Computed values

crystal, symmetry, system, functional, remark, result, lab value
HfZrS4 (hafnium zirconium sulfide), -, "free-standing 2D crystal, +6% biaxial strain in its plane", PBE0@PBE, -, electron affinity χ 4.1 eV, -
AgCl (silver chloride), "P6_3mc, No. 186", -, DFT-PBE, -, computed lowest direct band-gap energy E_dir 1.198 eV, "AgCl (phase not stated): smallest direct gap 5.46 eV (4.2 K, exciton peak plus binding energy, optical absorption)"
Pb3ZrHf2O9, Pmm2, -, WC, -, electron band mass 0.30 m0, -
Ba2SrTi3O9 (barium strontium titanium oxide), "Cm, No. 8", -, DFT-PBE, -, computed bandgap 2.4 eV, -
Li, Im-3m, -, DFT-PBE, -, elastic stiffness c44 11.55 GPa; Poisson's ratio from the Hill-averaged bulk and shear moduli 0.358, "C44 8.78 GPa (bcc, single crystal, 298 K), Poisson's ratio 0.36 (bcc)"
Ge3 Si7, "Imm2, No. 44", +3% biaxial strain in the (001) plane, DFT (r2SCAN), doubtful: the gap is so narrow that the bands may be inverted, electron band mass 0.27 m0, -
intermetallic RuCuCo, "Imm2, No. 44", -, DFT (r2SCAN), -, net spin moment 1.0 μB per atom, -
H2 O1, "P4_2nm, No. 102", -, DFT (LDA), -, computed bandgap 7.5 eV, "H2 O1 (ice, P63/mmc): optical gap 7.4 eV (ultraviolet absorption edge)"
NbTaAl10, R-3, -, PET-OMAD-S (machine-learned potential), -, "elastic stiffness c44 98.64 GPa; Poisson's ratio from the Hill-averaged bulk and shear moduli 0.186; speed of sound (longitudinal, polycrystalline) 6.691 km s⁻¹; transverse wave speed cT in a polycrystalline solid 4.154 km s⁻¹; θD from elastic constants 542.1 K", -
Sr3ReH7, P63/mmc, -, HSE06@PBE, -, computed lowest direct band-gap energy E_dir 1.848 eV, -
Ti3MoSi4 (titanium molybdenum silicide), "Pmmm, No. 47", -, DFT-PBE, -, electronic DOS in a window of about ±0.2 eV centered on the Fermi energy 0.599 states/eV per atom, -
intermetallic MnFeCo2Ni4, "C2/m, No. 12", -, MEAM (force field), -, bulk modulus B 195 GPa, -
Hf4Co7Ge6, Im-3m, -, DFT (LDA), -, electronic DOS in a window of about ±0.4 eV centered on the Fermi energy 0.462 states/eV per atom, -
TaVC2 (tantalum vanadium carbide), "P-6, No. 174", on the lattice of TaNbC2, revPBE, -, computed bandgap 0.0 eV, -
MgLa2TiO6 (magnesium lanthanum titanium oxide), "P4/mmm, No. 123", -, MACE-MPA-0 (machine-learned potential), -, volume 12 A^3/atom, MgLa2TiO6 (P21/c): volume 12.10 Å³/atom (diffraction)
In2 S1 Te1, "R-3m, No. 166", -, SCAN, -, electronic DOS in a window of about ±0.2 eV centered on the Fermi energy 0.484 states/eV per atom; ⟨vF⟩ 7.117 10⁵ m/s, -